Computed values

Crystal, Symmetry, System, experiment, Functional, Remark, Maximum zone-center phonon frequency (no LO-TO splitting) [cm-1]
BaAgBi, P6₃/mmc, P = 0.5 GPa, -, PET-OMat-S (machine-learned potential), without LO-TO splitting, 117
cadmium sulfide, F-43m, at the lattice parameters of CdSe, "CdS (F-43m): highest zone-centre phonon 246 cm⁻¹ (film, 4.1 nm, 100 K, in situ resonant Raman)", PBE+D3(BJ), without LO-TO splitting, 180
Ru₂CoAl₃, Pmmm, -, -, PET-OMat-S (machine-learned potential), without LO-TO splitting, 378
B₂NP, P-6m2, -, -, LDA, without LO-TO splitting, 1374
TiSiC₂, P6₃mc, (0001) in-plane biaxial strain of -2%, -, PET-MAD-S 1.6 (machine-learned potential), without LO-TO splitting, 844
α-zirconium, -, "[0001], [1-100] shear strain component = +2.25%", -, PBE, without LO-TO splitting, 151
MgCdZnO₃, P2₁, -, -, MACE-MPA-0+D3(BJ) (machine-learned potential), without LO-TO splitting, 575
zirconium germanate, C2/m, -, "ZrGeO4 (I41/a): highest zone-centre phonon 802 cm⁻¹ (powder, Raman spectroscopy)", PBEsol, without LO-TO splitting, 898
Ga₂TeSe, R3m, (0001) in-plane biaxial strain of -2.4%, -, LDA, without LO-TO splitting, 305
rock-salt titanium carbide, -, (001) in-plane biaxial strain of +1.5%, -, PET-OMat-S (machine-learned potential), without LO-TO splitting, 478
2H-SiC, P63mc, -1% uniaxial strain along [0001], "unstrained SiC (3-layer polytype, F-43m): highest zone-centre phonon 795 cm⁻¹ (Raman)", non-SCC DFTB (tight binding), without LO-TO splitting, 836
Na₂MgSn, P6₃/mmc, "(0001)-plane biaxial strain: +3%, cell clamped out of plane", -, PET-OMat-S (machine-learned potential), without LO-TO splitting, 200
LiCdAsO₄, I-4, -, -, PET-OMat-S (machine-learned potential), without LO-TO splitting, 762
Ni2InSn, Fm-3m, -, -, PBE, without LO-TO splitting, 152
ScGa₃Al₂N₆, Cm, -, -, PET-OMat-S (machine-learned potential), without LO-TO splitting, 738
Sc₃Ga₅BAl₃N₁₂, P31m, (10-10) in-plane biaxial strain of -1%, -, PBEsol, without LO-TO splitting, 807